formula & space group & functional & mean atomic volume [A^3/atom] & experiment \\
\hline
ScFeGa & Amm2 & DFT (r2SCAN) & 15.8 & - \\
CuCa$_2$TeO$_6$ & P2$_1$/c & r²SCAN+U & 11.8 & - \\
Ge$_{13}$Si$_{16}$P$_3$ & P1 & DFT (r2SCAN) & 20.8 & - \\
RbNb(AsO4)2 & C2/m & DFT (r2SCAN) & 16.8 & - \\
SrCaGa2Sn2 & P63/mmc & DFT (r2SCAN) & 27.1 & - \\
Er5Pt2Bi & I4/mcm & DFT (r2SCAN) & 25.1 & - \\
Na3Sr3Bi2Sb & P-62m & r²SCAN+rVV10 & 32.5 & - \\
Ti$_4$Nb$_2$In$_3$N$_3$ & C2/c & DFT (r2SCAN) & 14.7 & - \\
Hf$_2$AuP & R$\bar{3}$m & DFT (r2SCAN) & 19.3 & - \\
Mg$_2$ZrAg & P4/mmm & DFT (r2SCAN) & 20.3 & - \\
BaRh$_2$In$_9$ & P6/mmm & DFT (r2SCAN) & 24.6 & - \\
Co2Ga2Sn & P-3m1 & DFT (r2SCAN) & 14.9 & - \\
Au$_4$Sb & I4/m & DFT (r2SCAN) & 19.0 & - \\
CdSnP$_{14}$ & Pnma & DFT (r2SCAN) & 22.5 & - \\
CdMn$_2$Cl$_6$ & C2/m & r²SCAN+U+rVV10 & 23.5 & - \\
AuAg$_3$Te$_2$ & P$\bar{1}$ & r²SCAN+rVV10 & 23.2 & AuAg3Te2 (I4132): volume = 23.37 Å³/atom (diffraction) \\